Crystal  Symmetry  Method  Result  experiment
B31 NiSi  -  r2SCAN+rVV10  aggregate shear modulus 93.3 GPa; orientation-averaged Young's modulus 240 GPa; aggregate Poisson's ratio 0.284; C11 304 GPa; C12 180 GPa; C13 98.7 GPa  NiSi (Pnma): Young's modulus = 132 GPa (average for polycrystalline thin film)
L12 Cu3Au  Pm-3m  SCAN  bulk modulus B 165 GPa  bulk modulus = 152 GPa
CeNiC2  Amm2  AM05  μ_spin(Ce) 0.00 μ_B  ordered moment = 0.25 μB (orthorhombic CeNiC2 type, for Ce, neutron diffraction)
B32 LiIn  -  PBEsol  bulk modulus B 38 GPa  bulk modulus = 39 GPa (NaTl type)